Calculated properties

Within HSE06, a (100) film of TaGa2Al (about 11 Å thick ({110} on the underlying tetragonal axes), with Sn for the outermost Al) is found to have a calculated band gap of 0.00 eV. Within HSE06, B substituting for Si in high-pressure clinoenstatite (MgSiO3) (space group C2/c) (1 in 8) is found to have a substitution energy of 3.96 eV. Ca on the Mg site (next to 4 Pt and 4 Rh) in Pt₂RhMg₃ (space group #164) (1/24 substitution) was studied in r²SCAN, where its density of states within about 0.4 eV of the Fermi level equals 0.237 states/eV per atom. The (100) face of CuMgCa (space group #129) (film thickness 16.9 Å) was studied in HSE06, where its density of states within about 0.2 eV of the Fermi level equals 0.546 states/eV per atom. The (110) face of ZnIr₃Ru₂ (space group #123) (film thickness 5.7 Å) was studied in HSEsol, where its work function equals 5.14 eV. Within optB86b-vdW, O on the N site (next to 5 Ti and 1 Zr) in ordered Zr₀.₂₅Ti₀.₇₅N (space group #65) (with 25% oxygen) is found to have a density of states within about 0.4 eV of the Fermi level of 0.395 states/eV per atom. Within r²SCAN, a neutral In-on-Ga antisite in InGaF6 (space group P-31c) (48-atom cell, from the pure elements) is found to have a defect formation energy of 0.59 eV. A neutral vanadium vacancy in FeV₃Nb₂ (space group #194) (periodic cell with 36 atoms) was studied in PBEsol, where its mean outward shift of the defect site's first shell of neighbours equals -0.090 Å and its largest shift of a host atom equals 0.161 Å. A neutral Ge vacancy (site 4 of 4) in SnSi₂Ge₃ (space group #115) (periodic cell with 24 atoms) was studied in rMS-RPBEl, where its calculated gap between filled and empty levels equals 0.000 eV. Rh on the Ge site in stannite CdCu₂GeSe₄ (space group #121) (1/4 substitution) was studied in N12, where its substitution energy equals 1.45 eV. Within MS1, Al₂Mo₂TaW₃ (space group #25) is found to have an energy of formation of -0.16 eV per atom. Within r²SCAN, Sb on the Be site in beta-BeO (1/32 substitution) is found to have a net spin moment of the cell of 1 μB and a largest spin moment on one atom of 0.155 μB. Within PBEsol, a (10-10) film of HfRhAs (about 11 Å thick (on the ordered crystal's own axes), with Zr for the outermost Hf) is found to have a mean distance to the nearest neighbour of 2.549 Å, a height between the outermost atoms of 10.14 Å and a distance from a replaced site to the nearest atom of the rest of the film of 2.635 Å. Within PBEsol, rock-salt NbC (space group Fm-3m) is found to have a volume of 11.0 Å³ per atom. When it is measured, the volume is 11.16 Å³/atom (diffraction). HfMn6Sn6 (space group P6/mmm) was studied in PBEsol, where its volume equals 16.6 Å³ per atom. The (100) surface of Cr2NiB2 (space group Immm) (10.6 Å film) was studied in PBEsol, where its density of states within about 0.2 eV of the Fermi level equals 0.743 states/eV per atom.